First-principles data

RPBE predicts that lead hafnate in R3c (compare: mixture) has a RPBE band gap of 3.16 eV. In the lab, PbHfO3 (perovskite, Pbam) shows a band gap of 3.4 eV (optical measurement).
RPBE gives Lu₇Na₂K₃O₁₃ in Pmn2₁ (compare: mixture) a RPBE band gap of 3.49 eV.
RPBE gives AlNaS₂ in R3̄m (compare: structure) a RPBE band gap of 2.63 eV.
RPBE gives Cu₂Li₄Na₃Cl₁₁ in P1̄ (compare: mixture) a RPBE band gap of 0.83 eV.